Calculated properties

MnPt4 (Cmmm) / r²SCAN / formation energy: -0.4 eV per atom
Ta2GaN (P63/mmc) / r²SCAN / formation energy: -0.7 eV per atom
layered MnLi$_{2}$O$_{3}$ (C2/m) / r2SCAN+U / formation energy: -2.2 eV per atom; vs expt.: formation enthalpy -1230 kJ/mol (powder, quoted experimental value)
HfGe$_{2}$ (Pmmn) / r²SCAN / formation energy: -0.4 eV per atom